According to hybrid DFT (HSE06), Mg3Zr2TiPd6 (Immm, no. 71) has a volume of 16.7 Å³/atom. According to PET-OMat-S (machine-learned potential), In2AlAsSb2 (I-4m2, no. 119) ((001) plane strained biaxially by +3%) has a volume of 32.9 Å³/atom. According to DFT (PBEsol), YAgSn2S4 (P2/m, no. 10) (+2% [001] uniaxial strain) has a volume of 22.3 Å³/atom. At the r2SCAN+D3(BJ) level, 3R-TaS2 (R3m) shows a volume of 19.4 Å³/atom. In the lab, TaS2 (Fmm2) shows a volume of 35.06 Å³/atom (diffraction). At the PET-OMat-S (machine-learned potential) level, AgInGeSe4 (I-4, no. 82) shows a volume of 27.7 Å³/atom. At the hybrid DFT (HSE06) level, MgZnGeO4 (Imma, no. 74) shows a volume of 10.2 Å³/atom. At the PET-OMAD-S (machine-learned potential) level, Hf2ZrTi3Nb3Ga3 (Cmm2, no. 35) shows a volume of 17.5 Å³/atom. According to SevenNet-l3i5 (machine-learned potential), ilmenite-type NaNbO3 (R-3) (+2% biaxial strain in the (0001) plane) has a volume of 13.8 Å³/atom. As measured, unstrained NaNbO3 (R-3) has a volume of 12.83 Å³/atom (diffraction). According to PET-OMat-S+D3(BJ) (machine-learned potential), ZrSn2S4Se2 (Cm, no. 8) ((010) plane strained biaxially by +0.75%) has a volume of 23.8 Å³/atom. According to DFT (LDA), ordered Ga0.75Al0.25N (R-3m, no. 166) has a volume of 9.0 Å³/atom. At the WC level, Y2ZrScP2 (Immm) (+0.8% biaxial strain in the (001) plane) shows a volume of 20.5 Å³/atom. According to DFT (PBEsol), Mg2SeTe (R3m) has a volume of 29.6 Å³/atom.